{"formula": "Re4O", "sg": "P-3m1", "xc": "r²SCAN", "magnetic moment per atom [μ_B/atom]": 0.00}
{"formula": "Li7Nb7WO24", "sg": "R3", "xc": "r2SCANh", "computed band gap [eV]": 5.14}
{"formula": "BiScO4", "sg": "Cmmm", "xc": "r²SCAN", "density [g/cm³]": 6.83, "E_hull (compound itself excluded from the hull) [meV per atom]": 22, "cohesion energy [eV/atom]": 5.08}
{"formula": "ordered Sr0.5Ca0.5O", "sg": "R-3m", "case": "temperature: 300, grain: 20", "xc": "Boltzmann equation in PET-MAD, on a structure that the potential relaxed and DFT didn't", "orientationally averaged lattice thermal conductivity κ_lat with grain-boundary scattering (d = 20 nm, T = 300 K, ML potential, BTE) [W m-1 K-1]": 3.88}
{"formula": "Li4LuSc3C2O4", "sg": "R-3m", "xc": "r²SCAN", "remark": "without LO-TO splitting", "top zone-centre optical mode [cm-1]": 709}
{"formula": "LiMg2Bi2", "sg": "C2/m", "case": "start: r²SCAN", "xc": "G₀W₀@r2SCAN", "τe at 2 eV (G₀W₀) [fs]": 15.8, "G0W0 electron inelastic mean free path at 2 eV [nm]": 8.4, "hot-hole lifetime at 2 eV (G0W0) [fs]": 5.3, "hole IMFP at 2 eV (G0W0) [nm]": 2.8, "G0W0 electron inelastic mean free path at 5 eV [nm]": 2.5}
{"formula": "Nb3WTe7Se", "sg": "R3m", "xc": "optB86b-vdW", "magnetic moment per atom [μ_B/atom]": 0.00}
{"formula": "WRe2N", "sg": "P3m1", "xc": "r²SCAN", "magnetic moment per atom [μ_B/atom]": 0.00}
{"formula": "vanadium monoxide (VO)", "sg": "Pmmn", "case": "temperature: 300, mass of: O, mass: 4.0", "xc": "Boltzmann equation in r2SCAN+U, with O's mass set to 4", "average phonon linewidth-to-frequency ratio at 300 K from the r2SCAN+U Boltzmann transport equation with the mass of one element modified [%]": 0.69, "interband tunnelling share of the lattice thermal conductivity at 300 K (Boltzmann equation, r²SCAN+U, modified mass for one element) [%]": 0.10, "relative contribution of four-phonon processes to the scattering of heat-carrying modes at 300 K, from the r²SCAN+U Boltzmann transport equation with the atomic mass of one element modified [%]": 11.4, "Λ50 at 300 K (phonon BTE, r2SCAN+U, mass of one element changed) [nm]": 131.8}
{"formula": "WRe", "sg": "P42/mmc", "xc": "isotropic Eliashberg theory in r2SCAN", "superconducting critical temperature Tc (isotropic Migdal–Eliashberg, r2SCAN) [K]": 15.4, "experiment": "WRe (tetragonal, P42/mnm): superconducting temperature 5.2 K"}
{"formula": "SrCoSiH", "sg": "P4/nmm", "case": "(001) facet, ISPIN = 1", "xc": "r²SCAN", "surface formation energy [J m⁻²]": 1.14}
{"formula": "K2NaTlZn6O8", "sg": "P1", "xc": "r²SCAN", "formation energy from the elements [eV/atom]": -1.47}
{"formula": "titanium sesquioxide (Ti2O3)", "sg": "Immm", "case": "gap: own, wavelength: 380, thickness: 30", "xc": "r2SCAN+U with independent particles and r2SCAN+U's gap, where absorption reaches 1 per μm", "remark": "0.52 eV above the gap", "threshold energy hν for an absorption coefficient of 1 per micron [eV]": 1.24}
{"formula": "Li2Mn2GeAs", "sg": "P4mm", "xc": "r²SCAN", "bulk modulus B0 [GPa]": 41}
{"formula": "SnGeO4", "sg": "I41/a", "xc": "HSE06", "computed direct gap Eg^dir [eV]": 3.13}
{"formula": "CaZnSnP2", "sg": "P63mc", "case": "temperature: 300", "xc": "r2SCAN+rVV10", "phonon thermal conductivity κph in the direction where it is highest, from the Boltzmann equation with r2SCAN at 300 K [W m-1 K-1]": 7.50, "average lattice thermal conductivity κL at 300 K without isotope scattering (Boltzmann transport equation, r2SCAN) [W m-1 K-1]": 6.46, "four-phonon scattering fraction for heat-carrying modes at 300 K from the Boltzmann transport equation with r2SCAN [%]": 4.7, "phonon mean free path at which the normalized cumulative κL reaches 0.5 (BTE with r2SCAN, T = 300 K) [nm]": 66.4, "lattice contribution to the thermal conductivity along a at 300 K (Boltzmann transport, r2SCAN functional) [W m-1 K-1]": 7.50, "BTE-calculated b-direction phonon thermal conductivity κph at 300 K in r2SCAN [W m-1 K-1]": 7.50}
{"formula": "KSc4B4O2N", "sg": "P-3m1", "xc": "r²SCAN", "formation energy from the elements [eV/atom]": -1.75}
{"formula": "Dy2IrAu", "sg": "Fm-3m", "xc": "r²SCAN", "remark": "4f levels left out", "computed band gap [eV]": 0.00}
{"formula": "Re7Mn2Cu", "sg": "P-6m2", "case": "gap: HSE06, wavelength: 365, period: 100, width: 30, height: 150", "xc": "r2SCAN, with independent particles", "365 nm refractive index (RI) of the film": 3.17, "extinction coefficient κ of the film at a wavelength of 365 nm": 3.12}
{"formula": "Sc3SiSe2", "sg": "P-3m1", "case": "spin-orbit: if heavy", "xc": "r²SCAN", "phonon-limited resistivity at 300 K along the most conductive direction (r2SCAN, with any spin-orbit correction) [micro-ohm cm]": 26.33, "ratio of worst-direction to best-direction resistivity in r2SCAN, after any SOC correction": 1.10, "resistivity due to phonon scattering at 77 K, calculated with Ziman's formula [micro-ohm cm]": 3.86, "temperature coefficient of the phonon-limited resistivity at 300 K (r2SCAN, with any spin-orbit correction) [% per K]": 0.371, "τ_Drude (300 K, r2SCAN, SOC-corrected where applicable) [fs]": 11.6, "Drude plasma energy at the r2SCAN level, with any correction for the spin-orbit interaction [eV]": 3.88}
{"formula": "ordered CdSn0.5Ge0.5P2", "sg": "I-4", "xc": "HSE06", "computed band gap [eV]": 1.40}
{"formula": "dimolybdenum boride (Mo2B)", "sg": "I4/m", "xc": "anisotropic Eliashberg theory in PBEsol", "anisotropic Eliashberg Tc [K]": 10.2, "experiment": "Mo2B (I4/mcm): superconducting temperature 4.74 K"}
{"formula": "Hf7Ni3", "sg": "P63mc", "xc": "r²SCAN", "magnetic moment per atom [μ_B/atom]": 0.00}
{"formula": "selenium(IV) oxide (SeO2)", "sg": "P21/c", "xc": "a learned potential, on a structure that the potential relaxed and DFT didn't", "volume of the MLFF-optimized structure without DFT optimization [A^3/atom]": 14.86, "formation energy from a machine-learning potential on its own relaxed structure without DFT relaxation [eV/atom]": -0.751, "energy relative to competing phases from a machine-learning potential, on a geometry optimized with the potential but not with DFT [meV per atom]": 46, "experiment": "SeO2 (P42/mbc): volume 14.75 Å³/atom (286 K, diffraction); SeO2 (tetragonal, P42/mbc): formation enthalpy -225.1 kJ/mol (298 K)"}